Calculated properties

With r2SCAN+rVV10, we obtain for EuGe₃I₈ (P3m1) a site moments (Eu) of 6.91 μB.

With r²SCAN, we obtain for Sr₂CuWO₆ (I4/mmm) a site moments (Cu) of 0.72 μB. In the lab, Sr2CuWO6 (I4/m) shows an ordered moment of 0.57 μB (for Cu, 3 K, high-flux neutron powder diffraction).

With r²SCAN, we obtain for LiCaPuF8 (C2) a site moments (Pu) of 2.69 μB.

With r²SCAN, we obtain for Sr10RhRu4O20 (I4/m) a site moments (Rh) of 0.20 μB and a site moments (Ru) of 1.17 μB.

With r2SCAN+rVV10, we obtain for Cs3Li2PuCl9 (P-3m1) a site moments (Pu) of 3.85 μB.

With r²SCAN, we obtain for TiNb3Se6 (P6322) a site moments (Ti) of 0.85 μB.

With r2SCAN+rVV10, we obtain for Sr2SeBr2F (Ibam) a site moments (Se) of 0.07 μB.

With r2SCAN+rVV10, we obtain for Cs₃NaU₂S₆ (C2/m) a site moments (U) of 1.95 μB.

With r2SCAN+rVV10, we obtain for Rb₃CePu₂S₆ (C2/m) a site moments (Ce) of 1.01 μB and a site moments (Pu) of 4.74 μB.

Calculations on MnScZr2S6 (R3) with r²SCAN yield a site moments (Mn) of 4.24 μB and a site moments (Sc) of -0.06 μB.

With r2SCAN+rVV10, we obtain for AmAt3 (R-3) a site moments (Am) of 6.24 μB and a site moments (At) of -0.13 μB.

Calculations on C₂₆H₃₀N₂NiO₄P₂S₄ (P1̄) with r2SCAN+rVV10 yield a site moments (N) of 0.03 μB and a site moments (Ni) of 1.49 μB.

With r²SCAN, we obtain for VFe₂Rh₃ (Cmmm) a site moments (V) of -1.19 μB.

With r²SCAN, we obtain for V₃Cr₃Ge₂ (R32) a site moments (V) of -0.53 μB and a site moments (Cr) of 0.83 μB.

With r2SCAN+U+rVV10, we obtain for CsHg2MnBr8 (P-1) a site moments (Mn) of 3.97 μB.

Calculations on V₂SeS₃ (C2/m) with r2SCAN+rVV10 yield a site moments (Se) of -0.14 μB.

With r²SCAN, we obtain for Y₂Ag₂Al (Immm) a site moments (Y) of 0.09 μB.

With r²SCAN, we obtain for FeNi₄Ir₂ (C2/m) a site moments (Fe) of 3.12 μB and a site moments (Ir) of 0.60 μB.

Calculations on AcPdPtO₆ (P3̄1c) with r²SCAN yield a site moments (Pd) of 0.07 μB, a site moments (Pt) of 0.23 μB and a site moments (O) of 0.09 μB.

Calculations on K₂NaGdF₆ (Fm3̄m) with r²SCAN yield a site moments (Gd) of 6.82 μB.

With r2SCAN+U+rVV10, we obtain for Ag₄CuCl₇ (Cm) a site moments (Cu) of 0.55 μB.

Calculations on La₄Sn₂Sb (I4̄2d) with r²SCAN yield a site moments (La) of 0.08 μB.

Calculations on CeMnNi₄ (F4̄3m) with r²SCAN yield a site moments (Ce) of -0.41 μB, a site moments (Mn) of 4.12 μB and a site moments (Ni) of 0.41 μB.

With r²SCAN, we obtain for Pd8Pt2Zn (C2/m) a site moments (Pt) of 0.14 μB.

With r2SCAN+rVV10, we obtain for KMgCrSe₃ (P2₁/m) a site moments (Cr) of 2.97 μB.

Calculations on Ba₂CrSe₄ (Pnma) with r2SCAN+rVV10 yield a site moments (Cr) of 1.96 μB.

Calculations on K₂TlUBr₆ (C2/m) with r2SCAN+U yield a site moments (U) of 2.77 μB.

Calculations on RbCuPuBr₆ (C2/c) with r2SCAN+U+rVV10 yield a site moments (Cu) of -0.21 μB and a site moments (Pu) of 4.30 μB.

With r²SCAN, we obtain for Ca₂PdRuO₆ (C2/m) a site moments (Pd) of -0.26 μB and a site moments (Ru) of 1.28 μB.

Calculations on RbKRuF₆ (P312) with r²SCAN yield a site moments (Ru) of 1.19 μB.

With r²SCAN, we obtain for CoRh₇ (Fm3̄m) a site moments (Co) of 2.33 μB.

Calculations on Co2VGa (P4/mmm) with r²SCAN yield a site moments (Co) of 1.12 μB and a site moments (V) of 0.15 μB.